{"compound": "CaO (quicklime)", "method": "LDA", "formation energy per atom [eV per atom]": -3.34, "experiment": "formation enthalpy = -635 kJ/mol (298 K, Kubaschewski thermochemical tables)"}
{"compound": "cubic barium zirconate", "method": "PET-OMATPES (a learned potential that was trained on r2SCAN), at its own relaxed structure and not DFT's", "formation energy per atom [eV per atom]": -3.62, "experiment": "formation enthalpy = -1780 kJ/mol (298 K, Barin's thermochemical tables)"}
{"compound": "Eu3Sb4S9", "space_group": "Pnma, no. 62", "method": "HSE06", "formation energy per atom [eV per atom]": -1.05}
{"compound": "MnWO4 (manganese tungstate)", "space_group": "P2/c, no. 13", "method": "B3LYP", "formation energy per atom [eV per atom]": -2.34, "experiment": "formation enthalpy = -312 kcal/mol (huebnerite, 298 K)"}
{"compound": "alpha-molybdenum(VI) oxide", "method": "PET-OMATPES (a learned potential that was trained on r2SCAN), at its own relaxed structure and not DFT's", "formation energy per atom [eV per atom]": -2.04, "experiment": "formation enthalpy = -180 kcal/mol"}
{"compound": "C14 ZrAl2", "space_group": "P63/mmc", "method": "MACE-MPA-0 (a learned potential that was trained on PBE), at its own relaxed structure and not DFT's", "formation energy per atom [eV per atom]": -0.54, "experiment": "formation enthalpy = -168.9 kJ/mol (C14 Laves, MgZn2 type (hP12), 298 K, solution calorimetry in liquid Al)"}
{"compound": "BaSn2S5", "space_group": "Pccn, no. 56", "method": "r2SCAN", "formation energy per atom [eV per atom]": -1.02}
{"compound": "SmPd2Al3", "space_group": "P6/mmm, no. 191", "method": "vdW-DF3-opt2", "formation energy per atom [eV per atom]": -0.86}